- Heusler Pd2MnSb: r2SCAN dω/dP of the highest-frequency phonon 3.1 cm-1/GPa, Gruneisen parameter of the highest phonon mode 2.50, min. Grüneisen γ (modes ≥ 50 cm-1) 2.5, B 132 GPa
- BaMnGe (P4/nmm): r2SCAN dω/dP of the highest-frequency phonon 2.5 cm-1/GPa, Gruneisen parameter of the highest phonon mode 0.35, min. Grüneisen γ (modes ≥ 50 cm-1) 0.35, B 28 GPa
- hafnium niobium oxide (Hf3NbO) (Pm-3m): r2SCAN dω/dP of the highest-frequency phonon 6.2 cm-1/GPa, Gruneisen parameter of the highest phonon mode 2.10, min. Grüneisen γ (modes ≥ 50 cm-1) 1.27, B 163 GPa
- MnCl2·2H2O (C2/m): r²SCAN+U+rVV10 dω/dP of the highest-frequency phonon -12.8 cm-1/GPa, Gruneisen parameter of the highest phonon mode -0.08, min. Grüneisen γ (modes ≥ 50 cm-1) -0.18, B 24 GPa
- calcium tin oxide (Ca2Sn3O8) (P6_3mc): r2SCAN dω/dP of the highest-frequency phonon 5.5 cm-1/GPa, Gruneisen parameter of the highest phonon mode 0.91, min. Grüneisen γ (modes ≥ 50 cm-1) -0.6, B 108 GPa
- gadolinium cuprate (Cmce): r2SCAN dω/dP of the highest-frequency phonon 3.5 cm-1/GPa, Gruneisen parameter of the highest phonon mode 0.75, B 128 GPa
- YPd2Ga (Pnma): r2SCAN dω/dP of the highest-frequency phonon 4.0 cm-1/GPa, Gruneisen parameter of the highest phonon mode 1.92, min. Grüneisen γ (modes ≥ 50 cm-1) 1.1, B 117 GPa
- CsCl-type ZrRu: r2SCAN dω/dP of the highest-frequency phonon 2.2 cm-1/GPa, Gruneisen parameter of the highest phonon mode 2.23, min. Grüneisen γ (modes ≥ 50 cm-1) 2.23, B 191 GPa
- FeSb2Se4 (C2/m): r²SCAN+rVV10 dω/dP of the highest-frequency phonon 5.2 cm-1/GPa, Gruneisen parameter of the highest phonon mode 0.59, min. Grüneisen γ (modes ≥ 50 cm-1) -0.63, B 27 GPa
- calcium iridium oxide (CaIr2O6) (P-31m): r2SCAN dω/dP of the highest-frequency phonon 4.8 cm-1/GPa, Gruneisen parameter of the highest phonon mode 0.70, min. Grüneisen γ (modes ≥ 50 cm-1) -0.96, B 97 GPa
- dysprosium oxytelluride (I4/mmm): r2SCAN dω/dP of the highest-frequency phonon 5.7 cm-1/GPa, Gruneisen parameter of the highest phonon mode 0.95, min. Grüneisen γ (modes ≥ 50 cm-1) 0.75, B 87 GPa
- monoclinic ferric arsenate (P2_1/c): r²SCAN+U dω/dP of the highest-frequency phonon 3.9 cm-1/GPa, Gruneisen parameter of the highest phonon mode 0.32, min. Grüneisen γ (modes ≥ 50 cm-1) -2.4, B 78 GPa
- sodium gadolinium oxide (NaGdO2) (I4_1/amd): r2SCAN dω/dP of the highest-frequency phonon 2.5 cm-1/GPa, Gruneisen parameter of the highest phonon mode 0.55, B 89 GPa
- scandium cobalt carbide (ScCoC2) (P4/nmm): r2SCAN dω/dP of the highest-frequency phonon 4.3 cm-1/GPa, Gruneisen parameter of the highest phonon mode 0.77, min. Grüneisen γ (modes ≥ 50 cm-1) 0.67, B 215 GPa
- titanium diantimonide (I4/mcm): r2SCAN dω/dP of the highest-frequency phonon 6.5 cm-1/GPa, Gruneisen parameter of the highest phonon mode 2.21, min. Grüneisen γ (modes ≥ 50 cm-1) 1.23, B 93 GPa [expt.: bulk modulus = 91 GPa (CuAl2-type, resonant ultrasound spectroscopy)]
- titanium tantalum nitride (Ti3TaN4) (Pm-3m): r2SCAN dω/dP of the highest-frequency phonon 3.8 cm-1/GPa, Gruneisen parameter of the highest phonon mode 2.10, min. Grüneisen γ (modes ≥ 50 cm-1) 1.09, B 311 GPa
- BaSi6N8 (Imm2): r2SCAN dω/dP of the highest-frequency phonon 3.1 cm-1/GPa, Gruneisen parameter of the highest phonon mode 0.47, min. Grüneisen γ (modes ≥ 50 cm-1) -0.11, B 171 GPa
- strontium hafnium oxide (Sr2HfO4) (P4_2/ncm): r2SCAN dω/dP of the highest-frequency phonon 8.9 cm-1/GPa, Gruneisen parameter of the highest phonon mode 1.41, min. Grüneisen γ (modes ≥ 50 cm-1) -0.2, B 130 GPa
- LuBi2O4Br (P4/mmm): r2SCAN dω/dP of the highest-frequency phonon 4.4 cm-1/GPa, Gruneisen parameter of the highest phonon mode 0.54, min. Grüneisen γ (modes ≥ 50 cm-1) 0.32, B 69 GPa
- zirconium tin selenide (Zr5Sn3Se) (P6_3/mcm): r2SCAN dω/dP of the highest-frequency phonon 3.7 cm-1/GPa, Gruneisen parameter of the highest phonon mode 1.55, min. Grüneisen γ (modes ≥ 50 cm-1) 1.1, B 116 GPa
- rammelsbergite (nickel diarsenide): r2SCAN dω/dP of the highest-frequency phonon 4.5 cm-1/GPa, Gruneisen parameter of the highest phonon mode 1.90, min. Grüneisen γ (modes ≥ 50 cm-1) 0.5, B 124 GPa
- La-Ru-In compound La9Ru4In5 (I4/mmm): r2SCAN dω/dP of the highest-frequency phonon 1.7 cm-1/GPa, Gruneisen parameter of the highest phonon mode 0.52, min. Grüneisen γ (modes ≥ 50 cm-1) 0.2, B 54 GPa
- bismuth tantalum sulfide (Bi2Ta3S6) (P6_3/mcm): r2SCAN dω/dP of the highest-frequency phonon 5.4 cm-1/GPa, Gruneisen parameter of the highest phonon mode 1.02, min. Grüneisen γ (modes ≥ 50 cm-1) 0.15, B 76 GPa
- ordered LiTa0.125Nb0.875O3 (R3): r2SCAN dω/dP of the highest-frequency phonon 3.0 cm-1/GPa, Gruneisen parameter of the highest phonon mode 0.40, min. Grüneisen γ (modes ≥ 50 cm-1) -0.6, B 118 GPa
- Dy-Pt-Bi compound DyPtBi (F-43m): r2SCAN dω/dP of the highest-frequency phonon 2.7 cm-1/GPa, Gruneisen parameter of the highest phonon mode 2.00, min. Grüneisen γ (modes ≥ 50 cm-1) 2.0, B 99 GPa
- barium copper fluoride (Ba2Cu5F14) (C2/c): r2SCAN dω/dP of the highest-frequency phonon 8.4 cm-1/GPa, Gruneisen parameter of the highest phonon mode 0.92, min. Grüneisen γ (modes ≥ 50 cm-1) 0.28, B 60 GPa
- Na2Gd2MgSi4O12F2 (P2_1/c): r2SCAN dω/dP of the highest-frequency phonon 5.9 cm-1/GPa, Gruneisen parameter of the highest phonon mode 0.52, min. Grüneisen γ (modes ≥ 50 cm-1) 0.2, B 97 GPa
- double perovskite Sr2CrSbO6 (C2/m): r²SCAN+U dω/dP of the highest-frequency phonon 7.1 cm-1/GPa, Gruneisen parameter of the highest phonon mode 1.52, min. Grüneisen γ (modes ≥ 50 cm-1) 0.5, B 171 GPa
- SrNi2Ge2 (I4/mmm): r2SCAN dω/dP of the highest-frequency phonon 2.7 cm-1/GPa, Gruneisen parameter of the highest phonon mode 0.74, min. Grüneisen γ (modes ≥ 50 cm-1) 0.74, B 69 GPa
- Ti6C5 (C2/m): r2SCAN dω/dP of the highest-frequency phonon 3.0 cm-1/GPa, Gruneisen parameter of the highest phonon mode 0.90, min. Grüneisen γ (modes ≥ 50 cm-1) 0.9, B 215 GPa
- platinum tin phosphide (Pt5SnP) (P4/mmm): r2SCAN dω/dP of the highest-frequency phonon 3.4 cm-1/GPa, Gruneisen parameter of the highest phonon mode 2.16, min. Grüneisen γ (modes ≥ 50 cm-1) 2.16, B 218 GPa
- Mg-Mn-Ni compound Mg3MnNi2 (Fd-3m): r2SCAN dω/dP of the highest-frequency phonon 4.9 cm-1/GPa, Gruneisen parameter of the highest phonon mode 1.21, min. Grüneisen γ (modes ≥ 50 cm-1) 0.8, B 75 GPa